Simulation summary

triclinic Cd₂Mn₂SSe₃ [P1], +1.2% uniaxial strain parallel to [001]; HSE06; calculated bandgap 2.34 eV
hexagonal Xe [P6₃/mmc], at 4.5 GPa; r2SCAN+D3(BJ)-ATM+SOC; calculated bandgap 6.80 eV; vs lab value: Xe (Fm-3m) at ambient pressure: optical gap 8.36 eV (n=1 exciton in VUV absorption)
monoclinic SiTe [Cm]; TASK; calculated bandgap 0.83 eV; vs lab value: SiTe (amorphous): optical gap 1.24 eV (mobility edge to mobility edge transition, pump-probe reflectivity)
monoclinic Zn₄SiGe₃O₁₂ [Cm], +2% (010) biaxial strain; GW (G0W0 from PBEsol); calculated bandgap 5.22 eV
monoclinic BaSrLaTaO₆ [Cm], -3% uniaxial strain parallel to [001]; r2SCAN; calculated bandgap 4.19 eV
ZrSeTe [C2/m], -1.6% uniaxial strain along [010]; HSE06+D3(BJ); calculated bandgap 0.00 eV
hexagonal VNiGe [P6̄m2], [0001], [11̄00] shear strain component = +1.5%; MS1; calculated bandgap 0.00 eV
cubic WIrCoCu [F4̄3m]; HSE06; calculated bandgap 0.00 eV
cubic CS₂ [Pa3̄]; HSE06+D3; calculated bandgap 4.44 eV
orthorhombic Sn₄S₃Te [Cmmm], at 4 GPa; AM05; calculated bandgap 0.00 eV
monoclinic C₃Br₅AuClN [P2₁/m]; HSE06+D3 (remark: doubtful: the cell's symmetry or starting geometry may have kept it from a lower structure); calculated bandgap 3.83 eV
Hf4O [Pm-3m]; N12-SX; calculated bandgap 0.00 eV
rhombohedral Li₂TaBiO₆ [R3]; PBEsol; calculated bandgap 1.61 eV
trigonal Cd₆S₂SeTe₃ [P3m1], -1.6% (101̄0) biaxial strain; HSE06; calculated bandgap 0.86 eV
Co5Al [P4/mmm]; HISS; calculated bandgap 0.00 eV
Ba2Ag2Zn4GaPb [C2], -1.6% uniaxial strain along [010]; WC; calculated bandgap 0.00 eV
pyrite-type GeN₂; QSGW; calculated bandgap 4.68 eV
CoNiAs [P4/nmm]; HSE06; calculated bandgap 0.00 eV
monoclinic Ba₂PbO₂S₂ [P2₁/m], keeping the Ba₂GeO₂S₂ lattice; HSE06; calculated bandgap 2.03 eV
orthorhombic In₃B₂As₅ [Imm2], +1.5% (100) biaxial strain; r2SCAN; calculated bandgap 0.00 eV
orthorhombic TiCr₂NbO₈ [C222], keeping the TiV₂NbO₈ lattice; HSE06; calculated bandgap 0.00 eV
rhombohedral Zr₃Mo₂C₂N₃ [R3m], at 5 GPa; HSE06; calculated bandgap 0.00 eV
monoclinic Rb₃KCu₂As₂ [Pm], keeping the Rb₃KCu₂P₂ lattice; HSE06; calculated bandgap 1.90 eV
tetragonal Ca₂Au₃As₄ [P4mm]; LAK; calculated bandgap 0.00 eV
rhombohedral LaYAsSb [R3m]; r2SCAN+D3(BJ); calculated bandgap 0.00 eV
orthorhombic BaCu₂O₃ [Cmmm], -0.5% (001) biaxial strain; vdW-DF-C09; calculated bandgap 0.00 eV
V4Mn [R-3m], on the lattice of V4W; EV93; calculated bandgap 0.00 eV
orthorhombic Ba₂IrPdIn₄ [Amm2]; BLYP; calculated bandgap 0.00 eV
orthorhombic Mg₂Cd₃InCu₂ [C222]; AM05; calculated bandgap 0.00 eV
monoclinic LaYRh₂In₄ [C2/m], at 1.5 GPa; LDA; calculated bandgap 0.00 eV
tetragonal CuCo₂Al₃ [I4/mmm]; r2SCAN; calculated bandgap 0.00 eV
tetragonal YRuPO [P4/nmm], -1% (001) biaxial strain; r2SCAN+SOC; calculated bandgap 0.00 eV